Computed values

formula & symmetry & system & functional & remark & result & expt. \\
\hline
CsCl-type RhSc & - & - & LDA & - & cell volume per atom 15.7 A^3/atom & volume = 16.45 Å³/atom (diffraction) \\
SnPt$_{6}$Nb & P4/mmm & - & HSE06 & without LO-TO splitting & highest phonon wavenumber at q = 0 (without LO–TO splitting) 210 cm⁻¹ & - \\
HgAs2 & Pna21 & - & PBEsol & - & frequency of the lowest Γ-point optical mode (negative values denote imaginary frequencies) 28.46 cm⁻¹ & - \\
Ga$_{2}$AgCuW$_{4}$ & Pm & +3% biaxial strain in the (001) plane, other dimensions held & r²SCAN & - & DOS within ~0.2 eV of E$_{F}$ 0.386 states/eV per atom; average in-plane stress (σ$_{xx}$ + σ$_{yy}$)/2 (tensile > 0) 11.06 GPa & - \\
Al$_{6}$PAs$_{5}$ & R3 & on the lattice of Ga6PAs5 & PBE0 & - & calculated band gap E$_{g}$ 3.11 eV & - \\
Zn$_{2}$BaSi & Pmmn & - & PBEsol & without LO-TO splitting & highest phonon wavenumber at q = 0 (without LO–TO splitting) 261 cm⁻¹ & - \\
LaSeO & Cmce & - & MACE-MPA-0 (machine-learned potential) & - & G$_{H}$ 34.78 GPa; isotropic Young's modulus in the Voigt–Reuss–Hill (VRH) scheme 92.06 GPa; Poisson's ratio (Voigt–Reuss–Hill average) 0.324; longitudinal wave velocity of the polycrystalline aggregate 4.646 km/s; polycrystalline transverse sound velocity 2.373 km/s; Θ$_{D}$ (elastic) 287.1 K & - \\
In2Al4PSb5 & Cm & -1.2% biaxial strain in the (001) plane & HSE06 & - & calculated band gap E$_{g}$ 1.06 eV & - \\
Hf$_{3}$CN$_{2}$ & C2/m & C2/m order with 50% unlike pairs & r²SCAN & - & lattice parameter a 16.72 Å; lattice parameter b 3.221 Å; c-axis lattice parameter 5.579 Å; ρ$_{calc}$ 13.49 g/cm3; mean nearest-neighbour (NN) spacing 2.259 Å; cell angle beta (conventional cell) 109.5 ° & - \\
CrTl$_{2}$F$_{6}$ & P-3m1 & - & r²SCAN & without LO-TO splitting & highest phonon wavenumber at q = 0 (without LO–TO splitting) 571 cm⁻¹ & - \\
CdNa$_{2}$Br$_{4}$ & Cmmm & - & HSE06 & - & calculated minimum direct band gap 4.392 eV; median of the optical transition energies 9.495 eV & - \\
CdTl$_{2}$MgF$_{6}$ & P4/mmm & - & HSE06 & - & lattice parameter a 4.311 Å; c-axis lattice parameter 8.525 Å; ρ$_{calc}$ 6.911 g/cm3; mean nearest-neighbour (NN) spacing 2.250 Å; min. F–1NN distance 1.936 Å; maximum distance from F to its first-shell neighbors 2.156 Å & - \\
Pt$_{3}$Co$_{7}$Fe$_{2}$ & Cm & -2% biaxial strain in the (001) plane & HSE06 & - & calculated band gap E$_{g}$ 0.00 eV & - \\
Ge$_{4}$RuP$_{4}$ & P1 & -1.5% uniaxial strain along [100] & HSE06 & doubtful: the k-points may have missed a band edge, or a crossing of bands & calculated band gap E$_{g}$ 1.90 eV & - \\
In$_{3}$CuSc$_{2}$ & P3m1 & - & r²SCAN & - & formation energy per atom -0.42 eV/atom & - \\
LiKRbP & P2$_{1}$/m & - & r²SCAN & - & formation energy per atom -0.49 eV/atom & - \\